Simulation summary

Q: What does r2SCAN, for one domain at 0 K give for Na3Dy2(BO3)3 in C2, No. 5?
A: The size of the longitudinal piezoelectric coefficient d along c is 0.0 pC/N.

Task: estimate the DFT (r2SCAN) result for RbTi2NbBi4 in C2/m, No. 12.
Answer: ratio of the middle to the lowest plasma frequency 7.1

Task: estimate the DFT-PBEsol result for Pt6In2B in Fm-3m (wavelength: 633, thickness: 10).
Answer: least plasma energy over polarisations 3.45 eV, reflectance at 633 nm 65 %, plasmonic quality −ε1/ε2 at 633 nm 0.32, lightness L* 82, redness a* 1 and yellowness b* 6

Q: What does DFT (r2SCAN) give for K3ScV2O8 in P-3m1, No. 164?
A: The electronic permittivity is 3.36, the lowest optical vibration at Γ is 50 cm⁻¹ and the highest vibration at Γ, with the longitudinal shift is 1011 cm⁻¹.

Q: What does r2SCAN, for the best-conducting or the mean polarisation give for ThAl3 in P6_3/mmc, No. 194?
A: The energy of the lowest plasmon for the best-conducting or the mean polarisation is 14.48 eV.

Q: What does DFT (r2SCAN) give for Li3MgAu2In2 in P-4m2?
A: The energy of formation is -0.5 eV per atom.

Q: What does r2SCAN+rVV10 give for Be2AlAsSe2 in Pmn2_1, No. 31?
A: The mean energy of the longitudinal polar phonons is 59 meV and the static permittivity behind the polarons is 8.5.

Task: estimate the DFT (r2SCAN) result for A15 Nb3Sn.
Answer: density 8.85 g/cm³, energy above competing phases -69 meV/atom, cohesive energy 5.87 eV/atom and states at Fermi level 1.38 per eV per atom
When Nb3Sn (Pm-3n) is measured, the density is 8.92 g/cm³ (Cr3Si type, from X-ray cell, X-ray density).

Q: What does DFT (r2SCAN) give for SnO in Pca2_1, No. 29?
A: The mean electron mass is 0.50 electron masses.

Task: estimate the DFT (r2SCAN) result for beta-WP2.
Answer: volume 15 Å³ per atom
When it is measured, the volume is 14.64 Å³/atom (diffraction).

Task: estimate the DFT (r2SCAN) result for PbHfO3 in Pbam, No. 55.
Answer: density-of-states mass of the electrons 0.38 mₑ, electron mass in the lightest direction 0.25 mₑ, electron mass in the heaviest direction 0.54 mₑ, electrons' distance to the next band at their edge 1.16 eV, density-of-states mass of the holes 1.32 mₑ and hole mass in the lightest direction 0.64 mₑ

Task: estimate the DFT (r2SCAN) result for SrNi5P3 in Cmcm, No. 63.
Answer: calculated band gap 0.0 eV

Q: What does r2SCAN+rVV10 give for Li2La2Ge3 in Cmcm?
A: The density is 5.62 g/cm³, the energy above competing phases is -11 meV/atom, the cohesive energy is 4.23 eV/atom and the states at Fermi level is 0.15 per eV per atom.

Q: What does hybrid DFT (HSE06) give for BaSr3N2Cl2 in R3m, No. 160?
A: The calculated least direct gap is 2.37 eV.

Task: estimate the DFT (r2SCAN) result for La2Ti2O7 pyrochlore.
Answer: density 5.69 g/cm³, energy above competing phases 62 meV/atom and cohesive energy 6.95 eV/atom
Measurements on La2Ti2O7 (monoclinic layered perovskite, P21) find a density of 5.78 g/cm³ (theoretical density from unit cell).

Q: What does DFT (r2SCAN) give for NaY(PO4)F in C2/m, No. 12?
A: The density is 3.90 g/cm³, the energy above competing phases is 2 meV/atom and the cohesive energy is 5.81 eV/atom.

Q: What does phonons alone in r2SCAN, at 300 K give for Li2Pt in P-3m1, No. 164?
A: The mean free path of electrons at 300 K in r2SCAN is 22.5 nm.

Q: What does DFT (r2SCAN) give for LiBiTi2O6 in P1?
A: The energy of formation is -2.6 eV per atom.

Q: What does r2SCAN+rVV10 give for AgMgInI6 in R3?
A: The electron mass in the lightest direction is 1.43 mₑ, the electron mass in the heaviest direction is 10.44 mₑ, the density-of-states mass of the electrons is 6.47 mₑ, the electrons' distance to the next band at their edge is 2.23 eV, the electrons' least distance to the next band, among the states near their edge is 2.13 eV and the hole mass in the lightest direction is 2.56 mₑ.

Q: What does hybrid DFT (HSE06) give for Lu2MgSe4 in Fd-3m, No. 227?
A: The calculated band gap is 2.3 eV.

Task: estimate the linear response in PBEsol, with spin-orbit coupling result for BaSrAu2Sb2 in P-6m2, No. 187.
Answer: electron-phonon coupling λ, with spin-orbit coupling 0.17

Q: What does hybrid DFT (HSE06) give for RhVO4 in I4_1md, No. 109?
A: The calculated band gap is 1.3 eV.

Task: estimate the r2SCAN+rVV10 result for ScZn12 in I4/mmm.
Answer: spin polarisation of the current, negative for the minority spin 0.0 %, root-mean-square Fermi velocity 10.16 10⁵ m/s, lowest plasma frequency of any direction 5.08 eV, resistivity times mean free path 15.5 10⁻¹⁶ Ω m², resistivity times mean free path, along the best axis 10.9 10⁻¹⁶ Ω m² and resistivity times mean free path, along the worst axis 19.8 10⁻¹⁶ Ω m²

Task: estimate the DFT (r2SCAN) result for half-Heusler HfCoSb in F-43m, No. 216.
Answer: density 10.89 g/cm³, energy above competing phases -258 meV/atom and cohesive energy 5.24 eV/atom